Computed values

crystal & space group & method & remark & result & lab value \\
\hline
BiScSe3 & Pnma & HSE06 hybrid DFT & - & calculated least direct gap 1.78 eV & - \\
Zn9O8(OH)F & Cm & HSE06+D3 & - & calculated least direct gap 2.56 eV; density 5.42 g/cm³; energy above competing phases 48 meV/atom & - \\
Na4(BH4)3Br & P-42m & HSE06 hybrid DFT & - & calculated least direct gap 7.29 eV & - \\
CaDy2O4 & Fd-3m & HSE06 hybrid DFT & 4f levels left out & calculated least direct gap 5.77 eV & - \\
Mg4O11Zn7 & R-3m & HSE06 hybrid DFT & - & calculated least direct gap 3.83 eV & - \\
AlGa3O16Sm4Sr4 & C2 & r2SCAN meta-GGA & 4f levels left out & calculated least direct gap 4.41 eV & - \\
AlLaO6SrTi & Pmmm & HSE06 hybrid DFT & - & calculated least direct gap 4.17 eV; calculated band gap with spin-orbit coupling 3.98 eV & - \\
CGa3N3Si & Pm & HSE06 hybrid DFT & - & calculated least direct gap 3.85 eV; calculated band gap with spin-orbit coupling 3.84 eV & - \\
MoSSe & P-6m2 & HSE06 hybrid DFT & - & calculated least direct gap 1.03 eV; calculated band gap with spin-orbit coupling 0.89 eV & MoSSe (Janus 1H monolayer, P3m1): optical gap 1.75 eV (monolayer, 77 K, photoluminescence) \\
CdCl2CuHO & P-3m1 & HSE06 hybrid DFT & - & calculated least direct gap 1.58 eV; calculated band gap with spin-orbit coupling 1.55 eV & - \\
InSe2Y & R-3m & HSE06+D3 & - & calculated least direct gap 2.04 eV; calculated band gap with spin-orbit coupling 0.94 eV; density 5.57 g/cm³; energy above competing phases 65 meV/atom & - \\
As2O5Ti & P21 & HSE06 hybrid DFT & - & calculated least direct gap 4.81 eV; density 2.71 g/cm³ & - \\
AsPtSb & Pbca & HSE06 hybrid DFT & - & calculated least direct gap 0.57 eV; calculated band gap with spin-orbit coupling 0.26 eV & - \\
O41Te20 & P1 & HSE06 hybrid DFT & - & calculated least direct gap 4.31 eV; calculated band gap with spin-orbit coupling 4.10 eV & - \\
Ge2Na3S8Y7 & P1 & HSEsol & - & calculated least direct gap 0.68 eV; calculated band gap with spin-orbit coupling 0.60 eV; density 4.07 g/cm³; energy above competing phases 69 meV/atom & - \\
O6STe & P21 & r2SCAN+D4 & - & calculated least direct gap 1.61 eV & - \\